{"formula": "manganese cobalt nickel germanide (Mn3Co2NiGe6)", "sg": "Cmmm", "xc": "PBEsol", "volume [Å³/atom]": 14}
{"formula": "Co (cobalt metal)", "sg": "Fm-3m", "xc": "r²SCAN", "elastic constant C12 [GPa]": 173.7, "elastic constant C44 [GPa]": 162.6, "largest spin moment on one atom [μB]": 1.874, "Poisson's ratio (Hill average)": 0.286, "longitudinal speed of sound in a polycrystal [km/s]": 6.220, "transverse speed of sound in a polycrystal [km/s]": 3.405, "measured": "C12 160 GPa (298 K), C44 92 GPa (298 K), Poisson's ratio 0.337 (β (fcc), 298 K); Co (P63/mmc): longitudinal speed of sound 5.88 km/s (293 K), transverse speed of sound 3.1 km/s (293 K); Co (cubic close-packed (fcc), nanocrystalline, Fm-3m): ordered moment 1.8 μB (film, 21.6 nm, for Co, 300 K, SQUID magnetometry)"}
{"formula": "Al1 As1 Ga1 N1", "sg": "P3m1", "case": "ε_biax = -1% in the (0001) plane", "xc": "PBEsol", "volume [Å³/atom]": 16}
{"formula": "TiO2 (titania)", "sg": "P3121", "case": "ε_biax = +2% in the (0001) plane", "xc": "Buckingham (force field)", "energy relative to the unstrained cell [meV/atom]": 1.915, "mean in-plane stress, positive in tension [GPa]": 0.726}